TiSrO3 (#160) by r²SCAN → calculated energy band gap 2.40 eV; vs measured: TiSrO3 (cubic perovskite, Pm-3m): band gap = 3.2 eV
Al2Sr3O6 (#139) by HSE → calculated energy band gap 3.64 eV; vs measured: Al2Sr3O6 (Pa-3): band gap = 6.3 eV
Nb2MgBi4O12 (#139) by r²SCAN → calculated energy band gap 1.85 eV
Na5Sb2H (#99) by GGA-PBEsol → calculated energy band gap 0.46 eV
double perovskite CdBa2TeO6 by DD-r2SCANH with spin-orbit coupling → calculated energy band gap 4.01 eV; vs measured: CdBa2TeO6 (I4/m): band gap = 3.3 eV (powder, diffuse reflectance)
TaSiAs (#129) by optB86b-vdW → calculated energy band gap 0.00 eV
PbBiTe4 (P-3m1) by r2SCAN+rVV10 → calculated energy band gap 0.64 eV
TaBiO4 (#52) by r²SCAN → calculated energy band gap 3.54 eV; vs measured: TaBiO4 (phase not stated): band gap = 2.7 eV
Sr2ICl3 (#224) by HSE → calculated energy band gap 5.59 eV
Cs2SiI6 (Fm-3m) by HSE → calculated energy band gap 0.81 eV
NaN3 (#166) by HSE → calculated energy band gap 5.35 eV
LaP5 (P21/m) by r²SCAN → calculated energy band gap 0.10 eV
Li5AuN2 (C2/m) by HSE → calculated energy band gap 1.04 eV
RbIO3 (#9) by DD-r2SCANH with spin-orbit coupling → calculated energy band gap 6.21 eV; vs measured: RbIO3 (R3m): optical gap = 4.0 eV (at an unstated temperature)
wurtzite GaP by HSE → calculated energy band gap 2.17 eV; vs measured: GaP (wurtzite, P63mc): band gap = 2.13 eV (nanostructure, 4 K)
Cu2SmLiP2 (#164) by r²SCAN (remark: 4f levels left out) → calculated energy band gap 0.00 eV
KCdGeAs2 (P-1) by DD-RSH-CAM with spin-orbit coupling → calculated energy band gap 1.47 eV
BaMgPBr (P3m1) by evGW0 → calculated energy band gap 3.24 eV
ZrMgLi2O4 (#44) by r²SCAN → calculated energy band gap 3.71 eV
Ca2BaGeF2 (#164) by DD-r2SCANH with spin-orbit coupling → calculated energy band gap 1.54 eV
Na2O2 (#71) by HSE → calculated energy band gap 3.97 eV
SrHgS2 (R-3m) by HSE → calculated energy band gap 3.22 eV
Cr2YSe4 (#12) by HSE → calculated energy band gap 0.00 eV
Sc2SeS2 (#12) by HSE → calculated energy band gap 1.49 eV
NbTlOF4 (#14) by HSE → calculated energy band gap 4.97 eV
SnHg3F6 (#2) by r2SCAN+rVV10 → calculated energy band gap 1.95 eV
BiIBr2 (C2/m) by HSE → calculated energy band gap 2.26 eV
CuI (P4/nmm) by HSE → calculated energy band gap 2.92 eV; vs measured: CuI (γ, F-43m): band gap = 3.1 eV (direct)
VTl2NaO4 (#44) by HSE → calculated energy band gap 3.61 eV
CsAs4F13 (I-4) by HSE → calculated energy band gap 6.86 eV
2H-NbLiS2 (#194) by HSE → calculated energy band gap 1.14 eV
Ag3PS4 (#121) by DD-RSH-CAM with spin-orbit coupling → calculated energy band gap 2.56 eV; vs measured: Ag3PS4 (Pmn21): optical gap = 2.43 eV (at room temperature, by diffuse reflectance)